Relaxed structures from a DFT study of Mn on Bi's site in SrBi2Ta2O9 (Cmc21)

They can include metastable forms and reference structures, such as a clean host or a free molecule. Learned potentials proposed many of the starting structures, and made any amorphous part.

A periodic cell (Bi35MnO162Sr18Ta36, charge -1, atomic moments summing to 4.7 μB), relaxed in r2SCAN:
252
Lattice="12.5713 8.3291 0 12.5713 -8.3291 0 0 0 -16.6749" pbc="T T T"
Bi 17.601 -1.198 -16.302
Bi 7.478 -1.138 -16.298
Bi 20.117 1.583 -16.3
Bi 7.56 4.345 -16.265
Bi 17.582 4.353 -16.31
Mn 5.197 1.759 -16.121
O 10.456 -2.695 -15.516
O 14.704 -2.719 -15.511
O 2.048 0.048 -15.509
O 23.033 0.082 -15.52
O 14.676 2.85 -15.515
O 10.443 2.863 -15.515
O 10.873 -5.495 -15.4
O 14.205 -5.508 -15.398
O 14.262 0.047 -15.401
O 10.866 0.057 -15.392
O 10.891 5.611 -15.4
O 14.247 5.594 -15.407
O 6.271 -2.662 -15.114
O 18.845 -2.652 -15.098
O 6.213 0.141 -15.095
O 18.863 0.116 -15.109
O 18.843 2.888 -15.111
O 6.428 2.957 -14.957
O 3.959 1.772 -14.278
O 12.561 -7.178 -14.053
O 12.573 -1.634 -14.082
O 8.612 -1.007 -14.09
O 16.513 -0.992 -14.102
O 21.197 1.783 -14.118
O 12.568 3.913 -14.077
O 8.651 4.62 -14.096
O 16.511 4.55 -14.121
Ta 10.479 -6.923 -14.008
Sr 12.568 -4.156 -13.978
Ta 10.448 -1.369 -14.008
Ta 14.666 -1.379 -14.009
Ta 2.144 1.412 -14.046
Sr 12.566 1.395 -13.98
Ta 10.485 4.189 -14.002
Ta 14.67 4.185 -14.01
Sr 12.584 6.972 -13.992
Bi 5.034 -1.504 -13.564
Bi 7.487 1.258 -13.569
Bi 7.529 -4.312 -13.534
Bi 17.644 -4.304 -13.545
Bi 20.128 -1.536 -13.521
Bi 17.596 1.225 -13.525
O 10.455 -2.851 -12.738
O 14.689 -2.849 -12.73
O 2.154 -0.06 -12.743
O 23.01 -0.081 -12.744
O 10.443 2.703 -12.736
O 14.685 2.702 -12.739
O 10.862 -5.602 -12.615
O 14.324 -5.605 -12.633
O 10.87 -0.051 -12.614
O 14.264 -0.052 -12.62
O 10.9 5.504 -12.613
O 14.267 5.51 -12.624
O 18.86 -2.858 -12.336
O 6.291 -2.836 -12.349
O 6.241 -0.063 -12.324
O 18.868 -0.075 -12.325
O 6.276 2.684 -12.289
O 18.835 2.707 -12.336
O 8.616 -4.537 -11.328
O 16.532 -4.528 -11.27
O 12.571 -3.931 -11.309
O 3.949 -1.768 -11.309
O 21.201 -1.778 -11.335
O 8.616 1.007 -11.279
O 16.514 1.004 -11.33
O 12.573 1.637 -11.301
O 12.576 7.207 -11.307
Sr 12.584 -6.934 -11.226
Ta 10.466 -4.171 -11.231
Ta 14.688 -4.177 -11.23
Ta 2.108 -1.385 -11.238
Sr 12.569 -1.401 -11.21
Ta 10.454 1.376 -11.23
Ta 14.664 1.379 -11.231
Sr 12.577 4.157 -11.203
Ta 10.476 6.935 -11.233
Bi 7.53 -1.181 -10.768
Bi 17.599 4.374 -10.765
Bi 17.599 -1.2 -10.743
Bi 5.018 1.578 -10.735
Bi 20.104 1.586 -10.748
Bi 7.535 4.339 -10.737
O 10.459 -2.693 -9.959
O 14.673 -2.696 -9.957
O 2.116 0.085 -9.955
O 23.027 0.083 -9.962
O 10.46 2.86 -9.959
O 14.685 2.859 -9.96
O 10.87 -5.496 -9.841
O 14.263 -5.5 -9.84
O 10.884 0.058 -9.837
O 14.265 0.056 -9.838
O 10.879 5.611 -9.84
O 14.264 5.613 -9.845
O 6.299 -2.667 -9.557
O 18.84 -2.679 -9.551
O 18.832 2.884 -9.555
O 6.263 0.104 -9.546
O 18.868 0.102 -9.548
O 6.297 2.87 -9.526
O 8.622 -0.99 -8.555
O 16.516 -1.001 -8.554
O 21.189 1.78 -8.557
O 8.622 4.554 -8.553
O 16.516 4.56 -8.553
O 12.564 -7.183 -8.522
Ta 10.466 -6.923 -8.455
O 12.57 -1.63 -8.519
Ta 10.465 -1.366 -8.454
Ta 14.665 -1.375 -8.451
O 3.941 1.782 -8.52
O 12.569 3.923 -8.524
Ta 10.471 4.18 -8.454
Ta 14.671 4.185 -8.455
Ta 14.664 -6.922 -8.448
Sr 12.565 -4.149 -8.433
Sr 12.569 1.402 -8.43
Sr 12.569 6.957 -8.433
Bi 7.529 -4.328 -7.972
Bi 17.592 -4.337 -7.958
Bi 5.03 -1.554 -7.972
Bi 20.105 -1.562 -7.958
Bi 7.533 1.22 -7.963
Bi 17.597 1.218 -7.963
O 10.449 -2.852 -7.184
O 14.682 -2.853 -7.176
O 2.102 -0.077 -7.179
O 23.018 -0.077 -7.183
O 10.455 2.699 -7.18
O 14.682 2.701 -7.182
O 10.87 -5.604 -7.061
O 14.252 -5.602 -7.058
O 10.873 -0.053 -7.057
O 14.262 -0.053 -7.059
O 10.872 5.501 -7.062
O 14.259 5.501 -7.061
O 6.292 -2.863 -6.776
O 18.834 -2.865 -6.766
O 6.262 -0.084 -6.771
O 18.865 -0.089 -6.767
O 6.294 2.693 -6.753
O 18.838 2.689 -6.775
O 8.618 -4.544 -5.774
O 16.508 -4.55 -5.773
O 3.94 -1.77 -5.774
O 21.187 -1.776 -5.779
O 8.619 1.003 -5.771
O 16.514 1.012 -5.773
Sr 12.56 -6.951 -5.652
Ta 10.466 -4.17 -5.674
Ta 14.662 -4.177 -5.668
O 12.564 -3.914 -5.747
Ta 10.465 1.376 -5.671
Ta 14.665 1.375 -5.672
O 12.565 1.632 -5.744
Sr 12.562 4.154 -5.652
Ta 10.461 6.929 -5.674
Ta 14.663 6.929 -5.674
O 12.562 7.184 -5.744
Sr 12.569 -1.395 -5.644
Bi 7.53 -1.195 -5.17
Bi 17.596 -1.214 -5.175
Bi 5.015 1.569 -5.177
Bi 20.105 1.573 -5.184
Bi 7.513 4.334 -5.16
Bi 17.592 4.351 -5.184
O 10.46 -2.695 -4.401
O 14.678 -2.702 -4.393
O 2.103 0.074 -4.4
O 23.017 0.078 -4.404
O 10.444 2.853 -4.402
O 14.667 2.853 -4.403
O 10.87 -5.497 -4.284
O 14.251 -5.502 -4.283
O 10.875 0.054 -4.277
O 14.265 0.052 -4.277
O 10.86 5.604 -4.282
O 14.257 5.603 -4.284
O 6.285 -2.672 -3.988
O 18.828 -2.673 -3.985
O 6.249 0.099 -3.984
O 18.865 0.103 -3.989
O 6.275 2.866 -3.959
O 18.837 2.881 -3.994
O 12.561 -7.194 -2.97
O 12.573 -1.636 -2.95
O 8.615 -1.018 -3.006
O 16.511 -0.99 -2.993
O 3.929 1.77 -3.008
O 21.187 1.779 -3
O 12.555 3.916 -2.967
O 8.607 4.54 -2.985
O 16.508 4.528 -3.005
Ta 10.46 -6.924 -2.894
Ta 14.654 -6.933 -2.892
Sr 12.562 -4.152 -2.868
Ta 10.455 -1.37 -2.89
Ta 14.668 -1.383 -2.882
Sr 12.564 1.394 -2.868
Ta 10.458 4.175 -2.893
Ta 14.662 4.176 -2.896
Sr 12.556 6.946 -2.876
Bi 7.528 -4.321 -2.401
Bi 20.086 -1.583 -2.39
Bi 5.017 -1.535 -2.399
Bi 17.597 1.222 -2.41
Bi 17.562 -4.411 -2.303
Bi 7.473 1.251 -2.345
O 10.449 -2.856 -1.626
O 14.724 -2.868 -1.608
O 2.108 -0.084 -1.622
O 23.014 -0.077 -1.626
O 10.445 2.694 -1.62
O 14.669 2.693 -1.624
O 10.871 -5.608 -1.504
O 14.244 -5.607 -1.51
O 10.857 -0.053 -1.494
O 14.259 -0.06 -1.495
O 10.854 5.495 -1.503
O 14.253 5.494 -1.509
O 6.275 -2.874 -1.218
O 18.819 -2.873 -1.178
O 6.23 -0.107 -1.216
O 18.858 -0.091 -1.212
O 18.841 2.683 -1.216
O 6.256 2.652 -1.124
O 16.499 -4.699 -0.157
O 8.623 -4.549 -0.219
O 12.566 -3.913 -0.195
O 3.928 -1.801 -0.21
O 21.189 -1.76 -0.2
O 8.605 1.021 -0.184
O 16.511 1.013 -0.216
O 12.558 1.632 -0.181
O 12.557 7.177 -0.212
Sr 12.556 -6.958 -0.088
Ta 10.473 -4.17 -0.112
Ta 14.679 -4.205 -0.104
Sr 12.563 -1.4 -0.085
Ta 10.459 1.38 -0.107
Ta 14.663 1.378 -0.111
Sr 12.56 4.155 -0.096
Ta 10.468 6.932 -0.113
Ta 14.66 6.924 -0.119

A periodic cell (Bi35MnO162Sr18Ta36, charge +1, atomic moments summing to 2.9 μB), relaxed in r2SCAN:
252
Lattice="12.5713 8.3291 0 12.5713 -8.3291 0 0 0 -16.6749" pbc="T T T"
Mn 6.663 1.406 -16.556
Bi 7.646 -1.489 -16.273
Bi 17.642 -1.278 -16.327
Bi 20.121 1.537 -16.277
Bi 17.601 4.288 -16.301
Bi 7.69 4.446 -16.315
O 10.429 -2.675 -15.559
O 14.662 -2.69 -15.532
O 2.131 0.058 -15.492
O 23.017 0.098 -15.538
O 14.635 2.842 -15.528
O 10.458 2.899 -15.529
O 10.84 -5.484 -15.394
O 14.365 -5.497 -15.396
O 10.77 0.075 -15.398
O 14.23 0.062 -15.425
O 10.882 5.624 -15.399
O 14.261 5.601 -15.412
O 6.465 0.095 -15.295
O 6.543 2.706 -15.281
O 6.322 -2.736 -15.116
O 18.886 -2.698 -15.147
O 18.872 0.067 -15.115
O 18.831 2.836 -15.097
O 12.546 -7.158 -14.116
O 12.541 -1.619 -14.128
O 8.6 -1.131 -14.08
O 16.508 -1.005 -14.134
O 21.191 1.764 -14.108
O 12.566 3.917 -14.079
O 16.515 4.549 -14.137
O 8.64 4.591 -14.112
Ta 10.494 -6.934 -14.009
Sr 12.585 -4.17 -14.016
Ta 10.482 -1.4 -14.006
Ta 14.665 -1.371 -14.038
Ta 2.175 1.409 -14.013
Sr 12.554 1.391 -13.996
Ta 10.489 4.189 -14.001
Ta 14.655 4.175 -14.02
Sr 12.587 6.978 -13.998
O 3.972 1.753 -13.799
Bi 17.618 -4.528 -13.566
Bi 7.562 -4.395 -13.495
Bi 4.992 -1.61 -13.47
Bi 20.099 -1.59 -13.513
Bi 7.648 1.123 -13.467
Bi 17.592 1.185 -13.54
O 10.493 -2.886 -12.757
O 14.634 -2.835 -12.757
O 10.431 2.689 -12.755
O 2.047 -0.08 -12.736
O 23.044 -0.093 -12.745
O 14.684 2.698 -12.746
O 10.873 -5.614 -12.611
O 14.207 -5.598 -12.637
O 10.853 -0.067 -12.627
O 14.251 -0.048 -12.643
O 10.892 5.499 -12.608
O 14.259 5.49 -12.632
O 6.284 -0.137 -12.354
O 6.382 2.633 -12.351
O 6.276 -2.917 -12.326
O 18.821 -2.901 -12.334
O 18.852 -0.113 -12.325
O 18.837 2.649 -12.315
O 16.521 -4.551 -11.499
O 3.944 -1.768 -11.42
O 8.622 -4.553 -11.333
Ta 14.665 -4.185 -11.27
O 12.581 -3.924 -11.278
O 21.19 -1.775 -11.324
O 8.631 0.966 -11.333
O 16.512 0.993 -11.341
O 12.553 1.63 -11.324
O 12.578 7.172 -11.277
Sr 12.583 -6.955 -11.224
Ta 10.476 -4.189 -11.233
Sr 12.577 -1.407 -11.218
Ta 10.488 1.375 -11.225
Ta 14.673 1.365 -11.245
Sr 12.579 4.154 -11.199
Ta 10.464 6.924 -11.231
Ta 14.647 6.932 -11.243
Bi 17.593 -1.253 -10.769
Bi 5.046 1.516 -10.782
Bi 7.533 4.33 -10.783
Bi 7.547 -1.273 -10.732
Bi 20.104 1.517 -10.746
Bi 17.596 4.283 -10.74
O 10.446 -2.686 -9.985
O 14.723 -2.712 -9.971
O 2.141 0.059 -9.956
O 23.024 0.082 -9.972
O 14.676 2.838 -9.963
O 10.445 2.857 -9.971
O 14.322 -5.504 -9.861
O 14.259 0.044 -9.855
O 14.293 5.597 -9.85
O 10.877 -5.497 -9.837
O 10.882 0.058 -9.836
O 10.87 5.605 -9.837
O 6.28 -2.709 -9.553
O 18.833 -2.705 -9.561
O 6.274 0.072 -9.584
O 18.861 0.064 -9.556
O 18.839 2.84 -9.555
O 6.286 2.862 -9.591
O 8.619 -1.022 -8.568
O 3.969 1.748 -8.562
O 21.195 1.771 -8.55
O 12.584 -7.181 -8.544
Ta 10.477 -6.932 -8.462
O 12.572 -1.645 -8.536
Ta 10.475 -1.386 -8.462
Ta 14.674 -1.383 -8.463
O 16.52 -1.003 -8.549
Ta 2.119 1.397 -8.461
O 12.572 3.917 -8.532
Ta 10.459 4.179 -8.455
Ta 14.666 4.167 -8.456
O 8.615 4.549 -8.542
O 16.521 4.523 -8.549
Sr 12.594 -4.168 -8.444
Sr 12.578 1.394 -8.423
Sr 12.577 6.947 -8.438
Bi 7.537 -4.377 -7.972
Bi 17.597 -4.351 -8.004
Bi 4.993 -1.595 -7.977
Bi 20.105 -1.576 -7.997
Bi 7.525 1.189 -7.992
Bi 17.578 1.18 -7.97
O 10.455 -2.87 -7.203
O 14.694 -2.855 -7.183
O 2.124 -0.077 -7.18
O 23.035 -0.088 -7.199
O 10.45 2.687 -7.195
O 14.683 2.696 -7.176
O 10.882 -5.62 -7.066
O 14.29 -5.608 -7.07
O 10.864 -0.064 -7.064
O 14.27 -0.057 -7.069
O 10.877 5.49 -7.063
O 14.27 5.497 -7.071
O 6.264 -2.9 -6.775
O 18.826 -2.871 -6.794
O 6.254 -0.118 -6.812
O 18.865 -0.109 -6.773
O 6.288 2.676 -6.814
O 18.83 2.666 -6.771
O 8.622 -4.556 -5.783
O 16.524 -4.555 -5.766
O 12.577 -3.931 -5.768
O 3.942 -1.789 -5.781
O 21.196 -1.783 -5.784
O 16.515 0.987 -5.778
O 12.573 7.186 -5.762
Sr 12.584 -6.949 -5.657
Ta 10.477 -4.189 -5.69
Ta 14.672 -4.178 -5.676
Sr 12.568 -1.399 -5.66
O 8.608 0.993 -5.746
Ta 10.459 1.371 -5.684
Ta 14.671 1.376 -5.67
O 12.572 1.634 -5.743
Sr 12.571 4.151 -5.661
Ta 10.474 6.929 -5.686
Ta 14.665 6.927 -5.68
Bi 7.515 -1.311 -5.266
Bi 17.6 -1.244 -5.214
Bi 5.002 1.574 -5.247
Bi 20.101 1.551 -5.211
Bi 17.578 4.328 -5.183
Bi 7.554 4.355 -5.229
O 10.473 -2.701 -4.431
O 14.65 -2.692 -4.397
O 2.103 0.068 -4.399
O 23.026 0.085 -4.42
O 10.448 2.854 -4.412
O 14.725 2.856 -4.388
O 10.877 -5.494 -4.288
O 14.268 -5.499 -4.287
O 10.867 0.065 -4.283
O 14.251 0.056 -4.282
O 10.888 5.615 -4.291
O 14.256 5.598 -4.292
O 6.268 0.056 -4.069
O 6.279 -2.705 -4.002
O 18.853 -2.69 -4.026
O 18.865 0.071 -4.003
O 6.369 2.774 -4.048
O 18.828 2.84 -3.994
O 8.597 -1.042 -3.132
O 12.571 -7.167 -2.967
O 16.505 -1.011 -2.977
O 3.96 1.764 -3.046
O 21.196 1.79 -2.998
O 12.567 3.912 -2.98
O 8.625 4.571 -3.043
Ta 10.484 -6.928 -2.906
Sr 12.576 -4.146 -2.87
O 12.521 -1.584 -2.941
Ta 10.452 -1.391 -2.92
Ta 14.663 -1.366 -2.899
Ta 2.122 1.403 -2.898
Sr 12.539 1.396 -2.886
Ta 10.468 4.191 -2.907
Ta 14.65 4.197 -2.887
O 16.505 4.65 -2.934
Sr 12.575 6.969 -2.878
Bi 7.629 1.191 -2.795
Bi 20.115 -1.56 -2.465
Bi 7.575 -4.401 -2.416
Bi 5.045 -1.6 -2.358
Bi 17.621 1.199 -2.434
Bi 17.651 -4.417 -2.302
O 10.429 -2.863 -1.649
O 14.6 -2.826 -1.627
O 2.117 -0.076 -1.624
O 23.035 -0.084 -1.647
O 10.404 2.709 -1.637
O 14.639 2.712 -1.609
O 10.864 -5.611 -1.507
O 14.299 -5.592 -1.512
O 10.682 -0.043 -1.488
O 14.238 -0.024 -1.509
O 10.873 5.499 -1.508
O 14.227 5.51 -1.508
O 6.524 2.64 -1.294
O 18.886 -2.864 -1.227
O 6.351 -2.845 -1.178
O 18.875 -0.103 -1.23
O 6.505 0.03 -1.222
O 18.841 2.683 -1.214
O 16.557 -4.36 -0.31
O 3.941 -1.835 -0.266
O 8.608 -4.529 -0.226
O 12.552 -3.943 -0.176
O 21.206 -1.743 -0.214
O 16.52 1.035 -0.201
O 12.449 1.619 -0.196
O 12.575 7.207 -0.186
Sr 12.599 -6.924 -0.084
Ta 10.478 -4.186 -0.122
Ta 14.72 -4.173 -0.131
Ta 2.113 -1.386 -0.113
Sr 12.538 -1.405 -0.116
Ta 10.475 1.414 -0.11
Ta 14.702 1.365 -0.13
Sr 12.568 4.165 -0.095
Ta 10.495 6.949 -0.119
O 8.469 1.252 -0.027

A periodic cell (Bi35MnO162Sr18Ta36, charge +3, atomic moments summing to 1 μB), relaxed in r2SCAN with forces of up to 0.11 eV/Å left:
252
Lattice="12.5713 8.3291 0 12.5713 -8.3291 0 0 0 -16.6749" pbc="T T T"
Bi 7.703 -1.653 -16.608
O 4.425 1.017 -16.618
Mn 5.122 2.42 -16.553
Bi 17.594 -1.188 -16.297
Bi 20.1 1.576 -16.272
Bi 17.576 4.349 -16.3
Bi 7.718 4.577 -16.343
O 10.508 -2.689 -15.532
O 14.744 -2.696 -15.521
O 2.081 0.045 -15.46
O 22.981 0.087 -15.521
O 10.463 2.864 -15.538
O 14.721 2.851 -15.506
O 10.865 -5.481 -15.413
O 14.313 -5.506 -15.378
O 10.908 0.064 -15.398
O 14.29 0.054 -15.402
O 10.899 5.614 -15.407
O 14.253 5.601 -15.414
O 6.148 2.763 -15.306
O 18.903 -2.634 -15.17
O 6.278 -2.522 -15.229
O 18.863 0.137 -15.108
O 18.84 2.916 -15.098
O 8.612 -0.967 -14.186
O 8.636 4.581 -14.191
O 12.52 -7.162 -14.085
O 12.597 -1.627 -14.078
O 16.536 -0.989 -14.116
O 21.194 1.824 -14.097
O 12.574 3.916 -14.08
O 16.525 4.599 -14.112
Ta 10.493 -6.933 -14
Sr 12.543 -4.151 -13.972
Ta 10.448 -1.357 -14.024
Ta 14.68 -1.366 -14.002
Ta 2.153 1.421 -13.987
Sr 12.592 1.393 -14.003
Ta 10.495 4.185 -14.019
Ta 14.66 4.187 -14.017
Sr 12.59 6.977 -13.985
O 3.933 1.831 -13.779
Bi 7.584 -4.384 -13.485
Bi 20.098 -1.555 -13.487
Bi 17.596 1.224 -13.519
Bi 17.506 -4.385 -13.35
Bi 4.944 -1.627 -13.439
Bi 7.681 1.199 -13.342
O 10.419 2.703 -12.768
O 14.709 -2.856 -12.748
O 10.436 -2.848 -12.748
O 2.048 -0.069 -12.718
O 23.012 -0.073 -12.729
O 14.692 2.711 -12.732
O 10.857 -5.588 -12.611
O 14.187 -5.591 -12.61
O 10.865 -0.051 -12.632
O 14.29 -0.038 -12.611
O 10.859 5.503 -12.619
O 14.265 5.504 -12.628
O 6.296 -0.116 -12.41
O 6.265 -2.901 -12.332
O 18.822 -2.85 -12.285
O 18.856 -0.085 -12.319
O 6.368 2.709 -12.313
O 18.857 2.667 -12.312
O 16.51 -4.533 -11.381
O 3.941 -1.762 -11.392
O 8.625 1.037 -11.422
O 8.6 -4.532 -11.327
O 12.573 -3.889 -11.296
O 21.177 -1.759 -11.305
O 16.544 1.041 -11.293
O 12.534 1.65 -11.329
O 12.569 7.165 -11.285
Sr 12.555 -6.96 -11.211
Ta 10.451 -4.168 -11.232
Ta 14.606 -4.176 -11.232
Sr 12.565 -1.383 -11.217
Ta 10.546 1.4 -11.224
Ta 14.711 1.381 -11.23
Sr 12.583 4.182 -11.198
Ta 10.456 6.926 -11.224
Ta 14.641 6.94 -11.227
Bi 7.536 -1.291 -10.704
Bi 17.604 -1.242 -10.736
Bi 5.021 1.524 -10.706
Bi 20.116 1.526 -10.738
Bi 7.55 4.334 -10.72
Bi 17.602 4.281 -10.731
O 10.446 -2.686 -9.969
O 14.685 -2.696 -9.961
O 23.032 0.081 -9.957
O 10.432 2.869 -9.972
O 14.665 2.853 -9.958
O 2.12 0.072 -9.95
O 14.256 0.065 -9.85
O 10.868 -5.485 -9.842
O 14.282 -5.495 -9.841
O 10.838 0.073 -9.844
O 10.861 5.607 -9.835
O 14.289 5.605 -9.839
O 6.294 -2.715 -9.55
O 6.28 0.074 -9.578
O 6.299 2.864 -9.55
O 18.834 -2.695 -9.526
O 18.877 0.074 -9.546
O 18.843 2.84 -9.546
O 8.611 -1.031 -8.576
O 3.961 1.753 -8.584
O 12.582 -7.172 -8.527
Ta 10.472 -6.922 -8.451
O 12.556 -1.623 -8.539
Ta 14.672 -1.371 -8.455
O 16.518 -1.003 -8.546
O 21.192 1.771 -8.539
O 12.571 3.926 -8.526
O 8.618 4.547 -8.524
O 16.53 4.529 -8.544
Ta 14.674 -6.929 -8.446
Sr 12.57 -4.153 -8.418
Ta 10.472 -1.382 -8.446
Sr 12.582 1.399 -8.409
Ta 10.472 4.181 -8.441
Ta 14.674 4.177 -8.446
Sr 12.57 6.955 -8.428
Bi 7.554 -4.356 -7.954
Bi 17.624 -4.341 -7.962
Bi 20.128 -1.56 -7.983
Bi 7.56 1.203 -7.957
Bi 17.596 1.227 -8.002
Bi 5.013 -1.584 -7.947
O 10.446 -2.854 -7.177
O 14.671 -2.842 -7.17
O 2.126 -0.068 -7.171
O 23.036 -0.07 -7.178
O 10.47 2.69 -7.186
O 14.696 2.698 -7.173
O 10.874 -5.601 -7.059
O 14.289 -5.599 -7.062
O 10.871 -0.056 -7.065
O 14.269 -0.05 -7.067
O 10.869 5.502 -7.057
O 14.274 5.503 -7.066
O 6.305 -2.869 -6.755
O 18.861 -2.86 -6.774
O 6.295 -0.123 -6.787
O 18.878 -0.076 -6.789
O 6.341 2.695 -6.776
O 18.834 2.677 -6.78
O 8.616 -4.559 -5.774
O 3.955 -1.77 -5.779
O 21.196 -1.763 -5.756
O 8.628 0.998 -5.782
O 16.53 0.976 -5.78
O 12.578 7.184 -5.758
Sr 12.573 -6.948 -5.652
O 16.53 -4.538 -5.726
Ta 10.469 -4.179 -5.67
Ta 14.677 -4.182 -5.67
O 12.562 -3.922 -5.733
Sr 12.592 -1.4 -5.664
Ta 10.475 1.374 -5.671
Ta 14.677 1.379 -5.666
O 12.588 1.623 -5.737
Ta 10.48 6.929 -5.672
Ta 14.666 6.929 -5.673
Sr 12.579 4.153 -5.647
Bi 17.575 -1.162 -5.261
Bi 20.105 1.532 -5.25
Bi 7.592 4.336 -5.257
Bi 7.528 -1.237 -5.228
Bi 5.044 1.557 -5.16
Bi 17.575 4.348 -5.189
O 10.436 -2.7 -4.386
O 14.683 -2.72 -4.381
O 2.075 0.061 -4.383
O 23.051 0.081 -4.391
O 14.714 2.846 -4.389
O 10.46 2.855 -4.41
O 10.865 -5.496 -4.276
O 14.251 -5.51 -4.285
O 10.898 0.049 -4.286
O 14.295 0.036 -4.28
O 10.897 5.612 -4.29
O 14.28 5.599 -4.292
O 6.305 -2.707 -3.988
O 18.847 -2.689 -4.03
O 6.295 0.073 -3.986
O 18.881 0.064 -4.016
O 18.823 2.835 -4.026
O 6.298 2.944 -4.024
O 3.949 1.762 -3.113
O 12.587 -1.654 -2.958
O 16.557 -1.063 -3.005
O 21.19 1.768 -3.01
O 12.588 3.917 -2.973
O 8.644 4.589 -3.025
O 16.528 4.579 -2.982
O 12.559 -7.144 -2.915
Ta 10.476 -6.93 -2.899
Sr 12.576 -4.177 -2.903
Ta 10.545 -1.375 -2.894
Ta 14.707 -1.376 -2.893
O 8.667 -0.943 -2.912
Ta 2.128 1.402 -2.896
Sr 12.602 1.41 -2.878
Ta 10.477 4.185 -2.899
Ta 14.672 4.194 -2.882
Sr 12.59 6.967 -2.889
Bi 17.646 -4.133 -2.7
Bi 7.533 -4.44 -2.536
Bi 20.133 -1.519 -2.489
Bi 5.031 -1.575 -2.402
Bi 17.609 1.193 -2.394
Bi 7.644 1.012 -2.344
O 14.76 -2.862 -1.604
O 10.501 -2.84 -1.598
O 2.101 -0.077 -1.613
O 22.988 -0.073 -1.62
O 10.458 2.7 -1.631
O 14.709 2.711 -1.611
O 10.838 -5.578 -1.486
O 14.352 -5.595 -1.492
O 14.298 -0.058 -1.508
O 10.936 -0.043 -1.51
O 10.89 5.503 -1.509
O 14.245 5.517 -1.507
O 18.888 -2.895 -1.326
O 6.067 2.653 -1.274
O 6.334 -2.944 -1.242
O 6.444 -0.319 -1.175
O 18.898 -0.111 -1.212
O 18.859 2.657 -1.242
O 3.933 -1.853 -0.259
O 8.668 0.917 -0.257
O 12.646 -3.927 -0.17
O 21.215 -1.836 -0.21
O 16.542 0.997 -0.222
O 12.602 1.635 -0.185
O 12.544 7.209 -0.187
Sr 12.59 -6.939 -0.084
O 16.603 -4.603 -0.077
O 8.566 -4.395 -0.146
Ta 10.41 -4.188 -0.112
Ta 14.567 -4.154 -0.105
Ta 2.13 -1.382 -0.109
Sr 12.58 -1.367 -0.075
Ta 10.491 1.375 -0.12
Ta 14.686 1.381 -0.116
Sr 12.584 4.152 -0.11
Ta 10.543 6.95 -0.118

A periodic cell (Bi15MnO72Sr8Ta16, charge +1, atomic moments summing to 2.9 μB), relaxed in r2SCAN with forces of up to 0.13 eV/Å left:
112
Lattice="0 0 -11.1166 0 11.1055 -5.5583 12.5713 -2.7764 0" pbc="T T T"
O 10.487 8.383 -15.494
O 1.689 8.339 -15.414
O 6.198 8.562 -15.106
O 8.629 4.551 -14.1
O 3.931 7.372 -14.083
Ta 10.479 4.174 -14.012
O 0.024 6.661 -14.034
Ta 2.093 6.923 -13.988
Sr 0.003 9.734 -14.016
Bi 7.478 6.773 -13.514
Bi 4.894 9.515 -13.477
Bi 4.953 3.831 -13.349
O 10.481 2.691 -12.737
O 2.253 5.41 -12.732
O 10.408 8.26 -12.74
O 1.708 2.705 -12.632
O 10.878 5.503 -12.635
O 1.685 8.257 -12.619
O 6.276 5.393 -12.311
O 6.237 8.223 -12.33
O 6.1 2.475 -12.056
O 8.637 0.993 -11.373
O 0.051 4.402 -11.319
O 8.626 6.514 -11.297
O 3.942 9.296 -11.314
O 0.007 9.985 -11.342
Sr 12.547 -1.433 -11.221
Ta 10.464 1.36 -11.249
Ta 2.073 4.099 -11.206
Sr 12.562 4.142 -11.218
Ta 10.485 6.939 -11.25
Ta 2.085 9.706 -11.247
O 3.936 3.433 -11.108
Bi 7.366 -1.059 -10.792
Bi 7.624 4.473 -10.709
Bi 5.008 7.128 -10.713
Mn 5.167 2.034 -10.423
O 2.003 0.019 -9.974
O 10.469 2.822 -9.964
O 2.166 5.586 -9.969
O 10.893 0.022 -9.863
O 10.898 5.59 -9.872
O 1.701 8.367 -9.858
O 10.455 8.388 -9.949
O 6.123 0.504 -9.796
O 1.587 2.799 -9.843
O 6.287 8.461 -9.551
O 6.238 3.051 -9.47
O 6.31 5.717 -9.521
O 3.955 1.761 -8.975
O 8.641 4.563 -8.583
O 0.01 6.667 -8.558
Ta 10.406 -1.356 -8.467
O 8.593 -0.929 -8.54
Ta 2.103 1.383 -8.513
Ta 10.489 4.175 -8.464
Ta 2.086 6.939 -8.461
O 3.948 7.282 -8.547
O 0.051 1.144 -8.447
Sr 12.564 1.373 -8.42
Sr 12.561 6.942 -8.44
Bi 7.467 1.283 -7.95
Bi 4.955 9.525 -7.996
Bi 7.539 6.838 -7.936
Bi 4.969 4.158 -7.821
O 2.24 -0.107 -7.227
O 10.474 2.704 -7.186
O 2.121 5.448 -7.197
O 10.404 8.256 -7.177
O 10.864 -0.053 -7.08
O 1.864 2.688 -7.081
O 10.871 5.493 -7.081
O 1.675 8.24 -7.076
O 6.234 -0.095 -6.851
O 6.255 8.233 -6.768
O 6.228 2.714 -6.744
O 6.275 5.502 -6.748
O 8.605 1.033 -5.828
O 0.02 4.365 -5.784
O 12.54 7.148 -5.784
O 3.918 9.313 -5.808
Sr 0.006 1.402 -5.694
Ta 10.456 1.37 -5.691
O 3.98 3.876 -5.71
Sr 12.565 4.132 -5.655
Ta 2.096 4.152 -5.663
O 8.625 6.508 -5.744
Ta 10.471 6.922 -5.675
Ta 2.075 9.672 -5.681
Bi 7.502 -1.185 -5.238
Bi 4.981 7.177 -5.171
Bi 4.978 1.619 -5.122
Bi 7.517 4.396 -5.099
O 2.105 0.072 -4.427
O 10.481 2.832 -4.4
O 2.091 5.616 -4.391
O 10.871 0.039 -4.316
O 1.704 2.808 -4.304
O 10.893 5.571 -4.295
O 6.267 0.145 -4.069
O 6.255 5.735 -3.976
O 6.247 2.903 -3.861
O 12.561 -1.634 -2.975
O 8.626 -0.922 -3.028
O 3.926 1.744 -3
Ta 10.455 -1.369 -2.907
Ta 2.067 1.369 -2.891
Sr 12.57 1.372 -2.887
Bi 7.48 1.183 -2.396
O 2.079 -0.121 -1.654
O 10.897 -0.055 -1.521
O 6.263 -0.207 -1.373
